At the r²SCAN+U level, CsBaCo2O5 (space group Cm) shows a max. atomic moment of 2.84 Bohr magnetons, a saturation magnetization of 0.00 T and an E(lowest non-FM order) − E(FM) of -268 meV per magnetic atom.

According to HSEsol, CsAuTe (space group Pmma) has a net spin moment of 0.00 μB/atom.

According to rev-vdW-DF2, ScTeI (space group Pmmn) has a net spin moment of 0.00 μB/atom.

At the r2SCAN level, ScCrC2 (space group P6_3/mmc) shows a shear elastic modulus of 138.6 GPa and a modulus of elasticity in tension of 334 GPa.

At the PBE level, Sm3Mg3Ag2In (space group P-62m) shows an enthalpy of formation of -0.29 eV per atom.

At the r²SCAN+U level, Rb2NiO3 (space group C2/c) shows a net spin moment of 0.00 μB/atom.

At the r²SCANh level, antifluorite Li2S (space group Fm-3m) shows a calculated band gap of 4.44 eV.

At the r²SCAN+rVV10 level, sulvanite Cu3NbSe4 (space group P-43m) shows an enthalpy of formation of -0.58 eV per atom.

According to r2SCAN, CaRh2In (space group Fm-3m) has a volume of 17.6 Å³/atom.

At the r²SCAN+rVV10 level, CsIn4Br5 (space group I4) shows a volume of 37.1 Å³/atom.

At the r2SCAN level, RhGe5P3 (space group P1) shows an enthalpy of formation of -0.22 eV per atom.

According to r2SCAN, Li2HgO2 (space group Amm2) has an enthalpy of formation of -1.42 eV per atom.

At the r2SCAN level, NaLiF2 (space group Pna21) shows an enthalpy of formation of -3.02 eV per atom.

According to PBE, vacancy-ordered double perovskite cesium hexachloropalladate has a volume of 32.7 Å³/atom.

At the r²SCAN+rVV10 level, RbLaO2 (space group R-3m) shows a volume of 19.5 Å³/atom. Experimentally, it has a volume of 19.82 Å³/atom (diffraction).

At the r2SCAN level, Th2Co9Ni8 (space group R-3m) shows a net spin moment of 0.93 μB/atom.

According to r2SCAN, Mg4ZnO5 (space group I4/m) (no spin) has a shear elastic modulus of 120 GPa and a modulus of elasticity in tension of 293 GPa.

At the r2SCAN level, Ba2NiSi2 (space group Cmcm) shows a net spin moment of 0.00 μB/atom.

At the r²SCAN+rVV10 level, Cs3NaPb8O18 (space group R-3m) shows a ΔE vs. competing phases of 45 meV/atom.

At the r2SCAN level, Th3Ir2CuGa3 (space group P-62m) shows a net spin moment of 0.00 μB/atom.

According to r²SCAN+rVV10, K2Na8O5 (space group R-3m) has a net spin moment of 0.00 μB/atom.

At the r2SCAN level, TiNbPd (space group Pnma) shows a theoretical density of 8.23 g/cc, a ΔE vs. competing phases of 133 meV/atom, an atomization energy per atom of 5.31 eV per atom and a density of states at the Fermi level of 0.86 per eV per atom.

At the HSE06 level, thallium monosulfide (TlS) (space group P2_1/c) shows a calculated band gap of 1.70 eV. When TlS (I4/mcm) is measured, the band gap is 1.1 eV (single crystal).

According to HSE06, ZrPH (space group P-6m2) has a calculated min. direct gap of 0.11 eV.